DFT results

CrSi2 (Fddd); PET-OMat-S (machine-learned potential); shear modulus (VRH average): 120.0 GPa; VRH Young's modulus: 298.8 GPa; polycrystalline Poisson's ratio ν (Hill average): 0.245; polycrystalline longitudinal sound velocity: 8.402 km s⁻¹; S-wave velocity of the polycrystalline material: 4.881 km s⁻¹; elastic-constant Debye temperature TD: 706.5 K; vs experiment: CrSi2 (P6222): shear modulus 147 GPa, Young's modulus 347 GPa, Poisson's ratio 0.18, Debye temperature 793 K (single crystal, from elastic constants, from the single-crystal elastic constants of Nakamura)
Y2Ag3Pt3P2 (Fmm2); PET-MAD-S 1.6 (machine-learned potential); S-wave velocity of the polycrystalline material: 2.159 km s⁻¹; elastic-constant Debye temperature TD: 271.7 K
BeZn3Te4 (P-4m2), -1.2% biaxial strain in the (100) plane; DFT-r2SCAN; cell volume per atom: 26.6 A^3/atom
NiAg3 (C2/m); PBEsol+DMFT; max. long-lived d moment (PM state): 0.444 Bohr magnetons; largest instantaneous d-shell moment m_inst: 1.020 Bohr magnetons; quasiparticle mass enhancement: 2.502
Ti2AuC (R3m); DFT-HSE06; mean density of states in a window of roughly ±0.2 eV centred on EF: 0.773 states/eV per atom; mean carrier speed at the Fermi energy: 2.289 10⁵ m/s
TiSn2Se6 (C2/m); r2SCAN+D3(BJ); smallest first-neighbour distance of selenium: 2.591 angstrom; largest Se–ligand distance in the first coordination shell: 2.744 angstrom
TaWSe3Te (P3m1); rVV10; cell volume per atom: 23.4 A^3/atom
Ti4Ta4SiGe3 (Amm2), -1.2% biaxial strain in the (100) plane; DFT-HSE06; calculated bandgap: 0.00 eV
rutile GeO2 (P4_2/mnm), shear strain of +5.4% between the [001] and [100] directions; DSH; calculated bandgap: 5.11 eV; vs experiment: unstrained GeO2 (rutile, P42/mnm): band gap 4.68 eV (10 K, optical absorption)
TaPtCu4 (F-43m); DFT (LDA); formation energy per atom: -0.19 eV per atom
AgAlGeSe2S2 (C2); DFT-PBEsol; cell volume per atom: 22.8 A^3/atom
Ba2Mg2Te3Se (Pm); DFT-PBEsol; B0: 40 GPa